Simulation summary

[PET-OMat-S (machine-learned potential)] monoclinic Y3Te2S2 (space group C2/m): E_f = -1.76 eV per atom
[HSE06+D3(BJ)] W2SSe3 (space group Pmm2), As substituting for Se (site 1 of 3), 1 in 12 (remark: doubtful): theoretical maximum gap around the Fermi energy = 0.834 eV, net spin magnetisation per cell = 0.500 Bohr magnetons, largest local magnetic moment (spin contribution) = 0.085 Bohr magnetons
[r²SCAN+D3(BJ)] (110)-oriented orthorhombic AgKCsSb surface (space group Ama2), thickness t = 5.1 Å: E_surf = 0.42 J/m2
[PBEsol+SOC] monoclinic GaInCdO4 (space group Cm), neutral Va(Cd), supercell of 28 atoms: net spin magnetisation per cell = 1.993 Bohr magnetons, largest local magnetic moment (spin contribution) = 0.278 Bohr magnetons, magnitude of the largest atomic orbital magnetic moment = 0.013 Bohr magnetons
[HSE06] UReB4 (space group Cmmm): average DOS within approximately ±0.4 eV of the Fermi level = 0.406 states/eV per atom
[PBEsol] Zr5Se4 (space group I4/m), (001) surface, 3.6 Å film: valence band maximum below the vacuum level = 3.76 eV
[r²SCAN] (010)-oriented monoclinic GaIn4PAs4 surface (space group Cm), thickness t = 6.3 Å: valence band maximum below the vacuum level = 5.21 eV
[r²SCAN] purple plague (Al2Au), Hg(Al), 1-in-16 replacement: average DOS within approximately ±0.4 eV of the Fermi level = 0.288 states/eV per atom
[SevenNet-0 (machine-learned potential)] (001)-oriented cubic NiSbTe surface (space group P2_13), thickness t = 12.5 Å: E_surf = 0.31 J/m2
[PBEsol] KPtF6, (11-20) film, about 7 Å thick, with N for the outermost F: average DOS within approximately ±0.2 eV of the Fermi level = 0.508 states/eV per atom
[PET-MAD-S 1.6+D3(BJ) (machine-learned potential)] (11-20)-oriented rhombohedral KClF6 surface (space group R-3), thickness t = 11.2 Å: E_surf = 0.17 J/m2
[r²SCAN+D3(BJ)] (0001)-oriented rhombohedral Pd3Hf surface (space group R-3m), thickness t = 4.6 Å: average DOS within approximately ±0.2 eV of the Fermi level = 0.559 states/eV per atom
[RS-DDH] tetragonal Ga2S2Te (space group I4_1md): theoretical maximum gap around the Fermi energy = 3.212 eV, theoretical occupied-unoccupied gap = 3.212 eV
[LDA (VWN)] galena (PbS): theoretical maximum gap around the Fermi energy = 0.308 eV, theoretical occupied-unoccupied gap = 0.308 eV; vs observed: band gap = 0.42 eV (300 K)
[r²SCAN+D3(BJ)] (001)-oriented tetragonal NbYO4 surface (space group I4_1/a), thickness t = 10.9 Å: theoretical energy band gap = 4.17 eV; vs observed: bulk NbYO4 (C2/c): band gap = 4.1 eV (powder, absorption edge and luminescence excitation)
[HSE06] (010)-oriented monoclinic Al2Zn2Au5 surface (space group C2/m), thickness t = 8.7 Å: electron work function = 4.72 eV